{"formula": "monoclinic CaAg10Zn2", "sg": "C2/m", "case": "treated as non-magnetic", "xc": "r²SCAN", "formation energy from the elements [eV atom⁻¹]": -0.10}
{"formula": "MnFeGaO4", "sg": "Imma", "xc": "HSE06, on the structure from r2SCAN+U, of the electrons alone, at long wavelengths", "n_max − n_min": 0.025, "refractive index": 2.124}
{"formula": "KCaV2F9", "sg": "C2221", "xc": "r2SCAN+U", "remark": "the magnetic order is undecided", "site magnetic moment (max.) [Bohr magnetons]": 1.51, "magnetisation μ0M [T]": 0.00, "FM stabilisation energy against the most favourable competing order [meV per magnetic atom]": -2}
{"formula": "hexagonal InGaO3", "sg": "P63/mmc", "xc": "Boltzmann equation in r2SCAN", "relative coherence contribution to the lattice thermal conductivity at room temperature (BTE, r2SCAN) [%]": 1.21, "lattice thermal conductivity anisotropy ratio κ_max/κ_min at room temperature (BTE, r2SCAN)": 1.09, "lowest principal lattice thermal conductivity at room temperature from the phonon Boltzmann equation with r2SCAN force constants [W m⁻¹ K⁻¹]": 22.07, "r2SCAN BTE mode-averaged phonon linewidth normalized by frequency at room temperature [%]": 1.56, "mean phonon thermal conductivity at room temperature calculated with the r2SCAN functional [W m⁻¹ K⁻¹]": 23.3}
{"formula": "orthorhombic Hf3AlN(1 3 0)", "sg": "Cmcm", "xc": "r2SCAN+rVV10", "E_vac − EF [eV]": 4.01}
{"formula": "Hf3TaN2", "sg": "Cmcm", "case": "(010) surface", "xc": "r²SCAN", "E_surf [J/m^2]": 2.46}
{"formula": "CaPdIn", "sg": "P-62m", "xc": "r2SCAN+rVV10", "net spin moment [Bohr magnetons per atom]": 0.00}
{"formula": "α-Sm", "sg": "R-3m", "xc": "Meep, on r2SCAN", "wire-grid polarisation extinction ratio for 365 nm light [dB]": 25.8, "wire grid polarizer transmission (365 nm) [%]": 69}
{"formula": "rhombohedral NiCoO3", "sg": "R-3", "xc": "r²SCAN", "ρ0λ [10⁻¹⁶ Ω m²]": 31.2, "ρλ along the best axis [10⁻¹⁶ Ω m²]": 29.4, "worst-axis ρλ product [10⁻¹⁶ Ω m²]": 35.6, "current spin polarisation (positive for majority spin) [%]": 100}
{"formula": "MgCu4In", "sg": "F-43m", "case": "(110) surface", "xc": "r²SCAN", "E_surf [J/m^2]": 1.39}
{"formula": "RbInO2", "sg": "R-3m", "xc": "r²SCAN", "K0 [GPa]": 99}
{"formula": "orthorhombic BaLu2O4", "sg": "Pnma", "xc": "HSE", "a-axis lattice thermal conductivity at room temperature (BTE, HSE06) [W m⁻¹ K⁻¹]": 4.79, "BTE-calculated LTC along the b axis at room temperature using HSE06 [W m⁻¹ K⁻¹]": 10.12, "lattice thermal cond. κ_latt ∥ c (T = 300 K, HSE06, Boltzmann eq.) [W m⁻¹ K⁻¹]": 4.21, "phonon mean-free-path at a normalised accumulated thermal conductivity of 0.5 at room temperature (Peierls–Boltzmann equation, HSE06) [nm]": 37.8, "isotropic average of κl at room temperature in the absence of isotopic disorder (HSE06 Boltzmann transport calculation) [W m⁻¹ K⁻¹]": 6.39, "4ph share of the total scattering rate of heat-carrying phonons at room temperature (HSE06 phonon BTE) [%]": 4.9}
{"formula": "orthorhombic Sc6Pt5Ag", "sg": "Immm", "xc": "Eliashberg theory (on r2SCAN's linear response, with PBEsol's spin-orbit correction)", "ξ0 (clean limit, r2SCAN + any SOC correction) [nm]": 160, "electron–phonon coupling constant times mean square phonon energy (r2SCAN, including any spin–orbit correction) [meV²]": 94, "Allen-Dynes logarithmic average frequency ωln (r2SCAN, any SOC correction included) [meV]": 6.1}
{"formula": "tetragonal MnPd4", "sg": "I4/m", "xc": "r²SCAN", "crystallographic density Dx [g/cm³]": 10.71, "ΔE vs. competing phases [meV/atom]": 9, "cohesive energy [eV atom⁻¹]": 4.22, "DOS at EF [per eV per atom]": 0.97}
{"formula": "orthorhombic Gd2WO6", "sg": "P212121", "xc": "HSE", "calculated direct gap Eg^dir [eV]": 4.95, "calculated band gap in the presence of spin-orbit coupling [eV]": 4.87}
{"formula": "perovskite BiInO3", "sg": "Pna21", "experimental value": "BiInO3 (Pnma): static permittivity 45 (film, impedance analyser)", "xc": "r2SCANh", "static εr": 54.5}